compound	symmetry	system	theory	remark	B_0 [GPa]	lab value
InGa₂AlS₆	R3, #146	-	SevenNet-l3i5 (machine-learned potential)	-	82	-
Mg₂Pt₃O₈	P6₃mc, #186	-	PBEsol	-	138	-
Cd₂Zn₂S₃Se	P3m1, #156	-	RPBE	-	50	-
Cs2CdPbH6	Fm-3m	-	PET-MAD-S 1.6 (machine-learned potential)	-	30	-
TiSSe	P3m1, #156	-	PBE+D3(BJ)	-	41	-
ScInN2	Imma	-	SevenNet-l3i5+D3(BJ) (machine-learned potential)	-	187	-
β-Sn₃N₄	-	-	PBE	-	107	Sn3N4 (γ, spinel, Fd-3m): bulk modulus 149 GPa (equation of state)
B1 PbS	-	rock-salt (B1) input geometry	PBEsol	-	60	bulk modulus 52 GPa
wurtzite CuI	-	-	PBE+D3(BJ)	-	46	CuI (F-43m): bulk modulus 36.6 GPa (powder, high-pressure neutron diffraction)
KAlHf₂O₆	Fm-3m, #225	-	PBE	-	148	-
Sn₅Ge₇	Cm, #8	-	MACE-MPA-0 (machine-learned potential)	-	52	-
Cd₂SSe	P-4m2, #115	-	r²SCAN+rVV10	-	59	-
Al₂CTe	R3m, #160	-	SevenNet-l3i5 (machine-learned potential)	-	66	-
Mn2Co3Ni3	Pmm2	-	PET-OMat-S (machine-learned potential)	-	125	-
Ga₆AlAs₃Sb₄	R3m, #160	-	PET-OMat-S (machine-learned potential)	-	50	-
YPb3	Pm-3m	-	LDA	-	62	-
LiAsBr₄	C2/m, #12	-	r²SCAN+D3(BJ)	-	18	-
Mn₆ZnGeC₂	P4/mmm, #123	-	SevenNet-l3i5 (machine-learned potential)	-	161	-
TaSiC₂	P6₃mc, #186	-	PET-OMAD-S (machine-learned potential)	-	204	-
TiS₂	P-3m1, #164	cell parameters taken from SnS₂	PBE+D3(BJ)	-	10	TiS2 (P-3m1): bulk modulus 45.9 GPa (by x-ray diffraction under pressure)
NaLaZr₂O₆	Cmmm, #65	-	PBE	-	145	-
Pt₂Ni₂SiGe₃	Pm, #6	-	PET-OMat-S (machine-learned potential)	-	143	-
Fe₂CoPdB₄	Pm, #6	-	PET-OMat-S (machine-learned potential)	-	249	-
Mg₃P₂	P-3m1, #164	-	PET-OMAD-S (machine-learned potential)	-	62	-
TaNbV₂O₁₀	P4, #75	-	SevenNet-0 (machine-learned potential)	-	91	-
HfTa₂C₃	C2/m, #12	-	PET-OMat-S (machine-learned potential)	-	286	-
HgZn₃S₃Se	P3m1, #156	-	MACE-MPA-0 (machine-learned potential)	-	60	-
Co	Fm-3m	-	PBE	-	215	bulk modulus 187 GPa (fcc)
VFeIrGe	F-43m	-	SevenNet-l3i5 (machine-learned potential)	not the ground state	197	-
NiAuPb4	I422	-	MACE-MPA-0 (machine-learned potential)	-	59	-
BaSrNiAsO₆	P4/nmm, #129	-	PET-OMat-S (machine-learned potential)	-	119	-
Te	Pm-3m, #221	-	PBEsol	-	58	Te (P3121): bulk modulus 23 GPa (measurement temperature between 1 and 300 K)